First-principles data

formula  space group  case  theory  remark  result  expt.
Eu$_2$ZnGe$_2$OS$_6$  P$\bar{4}$2$_1$m  -  revPBE+D3  -  lattice constant a 9.280 Å; lattice constant c 6.069 Å  a = 9.397, c = 6.159 Å (powder XRD)
yttrium tetraboride  P4/mbm  -  RPBE  -  volume 10.3 Å³/atom  volume 10.16 Å³/atom (diffraction)
rubidium tetrachloroaurate  C2/c  -  AM05  -  volume 32.5 Å³/atom  volume 29.33 Å³/atom (diffraction)
Cs$_2$PdSe$_8$  I4$_1$/acd  -  rev-vdW-DF2  -  formation energy -0.49 eV/atom  -
cadmium arsenide  I4$_1$/acd  -  r2SCAN+rVV10  -  lattice constant a 12.651 Å; lattice constant c 25.489 Å  a = 12.633, c = 25.427 Å (100 K, diffraction)
WOCl4  I4  -  BEEF-vdW  -  computed band gap 1.92 eV  -
sulvanite Cu3VS4  P-43m  -  r2SCANh  -  lattice constant a 5.392 Å  a = 5.37 Å (cubic, P-43m cell)
spinel CoCr2O4  Fd-3m  -  BLYP  -  electronic permittivity 10.7  -
molybdenum borocarbide  Cmcm  -  SCAN  -  lattice constant a 3.088 Å; lattice constant b 17.417 Å; lattice constant c 3.055 Å  -
K$_4$Nb$_2$S$_{11}$  Pca2$_1$  r2SCAN+rVV10 optimized structure  an optimally tuned hybrid with r2SCAN's spin-orbit coupling  -  computed band gap 2.93 eV  -
Hg$_3$AsS$_4$Cl  P6$_3$mc  -  DFT-LDA  -  computed band gap 1.28 eV  optical gap 2.41 eV (taken as an indirect gap, at room temperature, from a Tauc plot of absorption, on a single crystal)
Li$_2$In$_2$SiS$_6$  Cc  based on the r2SCAN crystal structure  QSGW  -  computed band gap 4.48 eV  band gap 3.61 eV
TiFe  Pm-3m  -  revPBE  -  spin moment of Ti 0.00 μB; spin moment of Fe 0.00 μB  -
Th3N4  R-3m  -  rev-vdW-DF2  -  formation energy -1.76 eV/atom  formation enthalpy -1290 kJ/mol (298 K, direct measurement of the heat of formation)
KEuSiS4  P21  -  DFT (r2SCAN)  -  lattice constant a 6.574 Å; lattice constant b 6.713 Å; lattice constant c 8.575 Å; cell angle β 107.30 degrees  -
ytterbium phosphate  I4$_1$/amd  -  DFT (PBEsol)  -  computed band gap 0.00 eV  -
CeCoIn5  P4/mmm  -  optB88-vdW  in its own antiferromagnetic order  net magnetic moment 0.00 μB/atom  -
Cs$_2$CuNbSe$_4$  Fddd  r2SCAN+rVV10 optimized structure  LC-ωPBE  -  computed least direct gap 7.56 eV  -
tarapacaite (potassium chromate)  -  -  DFT-LDA  -  volume 15.1 Å³/atom  volume 16.84 Å³/atom (diffraction)
rhodochrosite (manganese carbonate)  -  -  rev-vdW-DF2  -  isotropic shear modulus 45.2 GPa; isotropic Young's modulus 119 GPa; isotropic Poisson's ratio 0.311; elastic constant C11 206 GPa; elastic constant C12 87.2 GPa; elastic constant C13 69.6 GPa  C11 224 GPa (Brillouin scattering), C12 93 GPa (Brillouin scattering), C13 76 GPa (Brillouin scattering)
c-boron nitride  -  -  r2SCAN-L  without LO-TO splitting  highest zone-center phonon frequency 1018 cm-1  highest zone-centre phonon 1055 cm⁻¹ (zinc blende, UV Raman)
VCl3  R-3  -  DFT (r2SCAN)  -  net magnetic moment 0.50 μB/atom  -
CaF2-type cobalt disilicide  -  -  DFT (PBEsol)  -  volume 12.5 Å³/atom  volume 12.87 Å³/atom (diffraction)
BaGd$_2$ZnO$_5$  Pnma  -  DFT (r2SCAN)  -  spin moment of Gd 6.87 μB  -